Within r²SCAN, Ag substituting for Mg in SrMg2Sb2 (P-3m1) (1 in 12) is found to have a cell length a of 4.710 Å, a c of 7.864 Å, an average distance from the impurity site to the 4 nearest atoms of 2.893 Å and an atomic volume change ΔΩ/Ω0 of -0.639 %.

Within PBE, HfZr2CN2 (Imm2) is found to have a cell length a of 3.264 Å, a b lattice parameter of 4.608 Å and a c of 9.810 Å.

Within PBE, ZrTiN2O (Cc) is found to have a cell length a of 9.089 Å, a b lattice parameter of 5.415 Å and a c of 5.755 Å.

L12 AuAg3 was studied in PBE, where its cell length a equals 4.145 Å, its D_calc equals 12.13 g/cm3, its mean distance to the closest neighbouring atom equals 2.931 Å and its smallest interatomic separation equals 2.931 Å.

Within PBEsol, a sheet of HfTaS2Te2 is found to have a cell length a of 3.533 Å, a b lattice parameter of 6.217 Å and a height difference Δz between the highest and lowest atoms of 3.877 Å.

Within PBEsol, AlVC2 (R3m) is found to have a cell length a of 3.251 Å and a c of 15.29 Å.

Nitrogen-site sulfur (site 1 of 3) in ordered Hf0.25Ti1.75N (Amm2) (1 out of 8) was studied in r²SCAN, where its cell length a equals 6.206 Å, its b lattice parameter equals 7.079 Å, its c equals 7.218 Å, its average distance from the impurity site to the 6 nearest atoms equals 2.274 Å and its atomic volume change ΔΩ/Ω0 equals 4.254 %.

TaMo (Cmmm) was studied in PBEsol, where its cell length a equals 3.197 Å, its b lattice parameter equals 4.615 Å, its c equals 4.436 Å, its D_calc equals 14.05 g/cm3, its mean distance to the closest neighbouring atom equals 2.734 Å and its smallest interatomic separation equals 2.734 Å.

Sc3AlIn2N6 (Cm) was studied in r²SCAN, where its cell length a equals 16.43 Å, its b lattice parameter equals 3.192 Å, its c equals 5.522 Å and its interaxial angle β in the conventional cell equals 109.6 °.

Within r²SCAN, MoSiC2 (P3m1) is found to have a cell length a of 3.111 Å and a c of 5.544 Å.

Titanium-site niobium (site 3 of 3) in Be4HfTi3Si4 (P2/m) (1 out of 6) was studied in PBEsol, where its cell length a equals 6.349 Å, its b lattice parameter equals 3.666 Å, its c equals 6.612 Å, its average distance from the impurity site to the 12 nearest atoms equals 2.673 Å and its atomic volume change ΔΩ/Ω0 equals 0.356 %.

Experiment gives HfGeO4 (I41/a) a = 4.85, c = 10.5 Å (scheelite). Within PBEsol, HfGeO4 (I41/a) is found to have a cell length a of 4.853 Å and a c of 10.48 Å.

Experimentally, Au (P63/mmc) has a = 2.9, c = 4.88 Å (diffraction). Experimentally, Au (Fm-3m) has a density of 19.32 g/cm³ (cast). 2H-Au was studied in PBE, where its cell length a equals 2.912 Å, its c equals 4.897 Å, its D_calc equals 18.19 g/cm3, its mean distance to the closest neighbouring atom equals 2.912 Å and its smallest interatomic separation equals 2.912 Å.

In experiments on PtGe2 (Pnnm), a = 5.779, b = 6.197, c = 2.914 Å (diffraction, on the paper's own axes). PtGe2 (Pnnm) was studied in PBEsol, where its cell length a equals 5.774 Å, its b lattice parameter equals 6.208 Å and its c equals 2.918 Å.

W substituting for Mo in 2H-MoS2 (P63/mmc) (under +2.4% of biaxial strain in the (0001) plane, 1 in 8) was studied in PBE+D3(BJ), where its cell length a equals 3.224 Å, its c equals 11.98 Å, its average distance from the impurity site to the 6 nearest atoms equals 2.416 Å and its atomic volume change ΔΩ/Ω0 equals 0.054 %.

TiTaNbC3 (Pm) was studied in PBEsol, where its cell length a equals 5.390 Å, its b lattice parameter equals 3.114 Å and its c equals 7.618 Å.

ZnSiAsBi (R3m) was studied in PBEsol, where its cell length a equals 4.163 Å and its c equals 20.48 Å.

Within PBEsol, a sheet of MoSeTe is found to have a cell length a of 3.379 Å, a mean distance to the closest neighbouring atom of 2.585 Å, a height difference Δz between the highest and lowest atoms of 3.469 Å and an average distance d_avg from Mo to the 6 nearest atoms of 2.612 Å.

WCr2P3 (P-6m2) was studied in PBEsol, where its cell length a equals 3.111 Å and its c equals 9.100 Å.

HfZrTi2N2 (Cmmm) was studied in PBEsol, where its cell length a equals 6.951 Å, its b lattice parameter equals 7.543 Å, its c equals 6.271 Å, its D_calc equals 7.948 g/cm3, its mean distance to the closest neighbouring atom equals 2.126 Å and its smallest interatomic separation equals 2.083 Å.

Within r²SCAN, scandium-site yttrium in Sc3Al (P63/mmc) (16.7% Y doping) is found to have a cell length a of 6.425 Å, a c of 5.091 Å, an average distance from the impurity site to the 12 nearest atoms of 3.196 Å and an atomic volume change ΔΩ/Ω0 of 4.238 %.

Within PBE+D3(BJ), S (P3221) (remark: doubtful) is found to have a cell length a of 4.269 Å.

Within r²SCAN, nitrogen-site oxygen (site 2 of 2) in In3NP2 (Pm) (1 out of 4) is found to have a cell length a of 6.855 Å, a b lattice parameter of 4.003 Å, a c of 9.668 Å, an average distance from the impurity site to the 4 nearest atoms of 2.318 Å and an atomic volume change ΔΩ/Ω0 of 1.006 %.

Oxygen-site chlorine (site 1 of 6) in ordered Mg0.5Zn0.5O (P3m1) (16.7% Cl doping) was studied in r²SCAN, where its cell length a equals 3.315 Å, its c equals 16.77 Å, its average distance from the impurity site to the 4 nearest atoms equals 2.618 Å and its atomic volume change ΔΩ/Ω0 equals 12.47 %.

Within PBEsol, nickel-site copper (next to 4 Ni and 8 Ru) in Ru3CoNi4 (P2/m) (1 out of 16) is found to have a cell length a of 4.439 Å, a b lattice parameter of 2.525 Å, a c of 8.422 Å, an average distance from the impurity site to the 12 nearest atoms of 2.567 Å and an atomic volume change ΔΩ/Ω0 of 0.315 %.

Within LDA, ordered Ga0.5Al0.5N (P3m1) is found to have a cell length a of 3.124 Å and a c of 5.061 Å.

Within PBE, silicon-site gallium in sinoite (Si2N2O) (1 out of 12) is found to have a cell length a of 9.050 Å, a b lattice parameter of 5.578 Å, a c of 4.944 Å, an average distance from the impurity site to the 4 nearest atoms of 1.886 Å and an atomic volume change ΔΩ/Ω0 of 2.500 %.

Aluminum-site cadmium in GaAlPSb (P3m1) (25% Cd doping) was studied in PBEsol, where its cell length a equals 4.043 Å, its c equals 6.954 Å, its average distance from the impurity site to the 4 nearest atoms equals 2.646 Å and its atomic volume change ΔΩ/Ω0 equals 0.476 %.

In3GaAlP5 (Imm2) was studied in r²SCAN, where its cell length a equals 4.041 Å, its b lattice parameter equals 4.041 Å and its c equals 28.71 Å.

Within PBEsol, potassium-site rubidium (19-fold site) in K2Ag8Te3Se3 (Pmm2) (1 out of 4) is found to have a cell length a of 4.307 Å, a b lattice parameter of 10.52 Å, a c of 8.705 Å, an average distance from the impurity site to the 19 nearest atoms of 3.890 Å and an atomic volume change ΔΩ/Ω0 of 0.756 %.

Within PBE, Zr substituting for Sc in ScHf3 (P63/mmc) (1 in 6) is found to have a cell length a of 6.436 Å, a c of 5.054 Å, an average distance from the impurity site to the 12 nearest atoms of 3.175 Å and an atomic volume change ΔΩ/Ω0 of 0.030 %.

ordered Al0.2Ga0.8Sb (Cm) was studied in PBEsol, where its cell length a equals 7.482 Å, its b lattice parameter equals 4.350 Å, its c equals 17.80 Å, its D_calc equals 5.294 g/cm3, its mean distance to the closest neighbouring atom equals 2.645 Å and its average distance d_avg from Al to the 4 nearest atoms equals 2.659 Å.